First-principles data

Mn4FeTe5 [R-3m, No. 166] was studied in r2SCAN meta-GGA, where its theoretical smallest valence-to-conduction band separation at the same k-point equals 0.68 eV.
Within HSE06 hybrid DFT, PbCO3 [R3m] is found to have a theoretical smallest valence-to-conduction band separation at the same k-point of 4.89 eV. Measurements on PbCO3 (Pnma) find a band gap of 4.4 eV.
Within HSE06 hybrid DFT, BeCN2 [I-42d, No. 122] is found to have a theoretical smallest valence-to-conduction band separation at the same k-point of 5.81 eV.
Be2Mn2Al3Rh5Se16 [P2, No. 3] was studied in HSE06 hybrid DFT, where its theoretical smallest valence-to-conduction band separation at the same k-point equals 1.46 eV.
Ruddlesden–Popper BaLa2In2O7 was studied in HSE06 hybrid DFT, where its theoretical smallest valence-to-conduction band separation at the same k-point equals 4.09 eV and its bandgap calculated with spin–orbit coupling (SOC) equals 4.08 eV.
Within PBE0, RbScTi2O6 [R-3, No. 148] is found to have a theoretical smallest valence-to-conduction band separation at the same k-point of 6.00 eV, a bandgap calculated with spin–orbit coupling (SOC) of 5.95 eV, a theoretical density of 3.32 g/cc and an energy above the convex hull of competing phases of 30 meV per atom.
Within r2SCAN meta-GGA, Li5NbO5 [C2/m] is found to have a theoretical smallest valence-to-conduction band separation at the same k-point of 3.69 eV.
HfSnS3 [Pnma, No. 62] was studied in HSE06+D3, where its theoretical smallest valence-to-conduction band separation at the same k-point equals 1.42 eV, its bandgap calculated with spin–orbit coupling (SOC) equals 1.41 eV, its theoretical density equals 5.82 g/cc and its energy above the convex hull of competing phases equals -6 meV per atom. Experimentally, it has a density of 5.578 g/cm³ (orthorhombic, calculated from X-ray cell).
Within HSE06 hybrid DFT, LaGaGeO5 [Pbam] is found to have a theoretical smallest valence-to-conduction band separation at the same k-point of 5.13 eV.
CdAl2S4 [Pc, No. 7] was studied in HSE06 hybrid DFT, where its theoretical smallest valence-to-conduction band separation at the same k-point equals 4.00 eV. Experiment gives CdAl2S4 (tetragonal, I-4) a band gap of 4.2 eV (approximate).
Within r2SCAN+U, pseudobrookite Fe2TiO5 is found to have a theoretical smallest valence-to-conduction band separation at the same k-point of 2.59 eV. Measurements on Fe2TiO5 (alloy, Cmcm) find a smallest direct gap of 2.16 eV (diffuse reflectance).
Within r2SCAN+U, BeCrO4 [I-4] is found to have a theoretical smallest valence-to-conduction band separation at the same k-point of 2.88 eV.